First-principles data

formula; space group; case; experimental value; theory; remark; result
MnNiZn2 intermetallic; P4/mmm; -; -; LDA; -; "DOS within ~0.2 eV of E_F 0.664 states/eV per atom; Fermi velocity averaged over the Fermi surface 3.788 10⁵ m/s; spin polarization ratio near the Fermi energy -20.51 %; G_VRH 54.88 GPa; Young's modulus E in the Hill approximation 147.5 GPa; C11 237.2 GPa"
zircon-type ScPO4; I41/amd; -; optical gap 7.5 eV (powder, exciton peak in VUV luminescence excitation spectrum); LDA; -; calculated electronic band gap 4.7 eV
Si2CGe(11-20); P3m1; thickness t = 3.5 Å; -; LDA; doubtful: it includes the strain energy of another functional's geometry; surface energy σ 0.5 J m⁻²
ordered In0.25Ga0.75P; R3m; substitutional Cd on the Ga site (site 3 of 3), +3% biaxial strain in the (0001) plane (cubic {111}), 1 in 12 substituted; -; GGA-PBEsol; -; substitutional energy 1.3 eV
In; I4/mmm; (001) surface, 4.6 Å film; In (I4/mmm): mean surface energy 0.63 J/m² (generally measured just below melting point); GGA-PBEsol; doubtful: it includes the strain energy of another functional's geometry; surface energy σ 0.6 J m⁻²
sodium rhenium oxide NaReO4; C2/c; neutral Na monovacancy, 24-atom supercell, elemental reference states; -; LDA; doubtful: it includes the strain energy of another functional's geometry; formation enthalpy 6.0 eV
indium telluride InTe; P63/mmc; substitutional Pb on the In site, 1 in every 16 substituted; -; LDA; doubtful: the moment doesn't fit the electron count, so bands are partly filled on this k-mesh; calculated energy gap between occupied and unoccupied states 0.000 eV
ordered In0.5Ga0.5As; Cm; -; -; GGA-PBEsol; -; "a 7.196 angstrom; b-axis length 4.154 angstrom; lattice constant c 7.223 angstrom; crystallographic density D_x 5.452 g/cm3; mean nearest-neighbor separation 2.500 angstrom; average bond length from As to its 4 closest atoms 2.549 angstrom"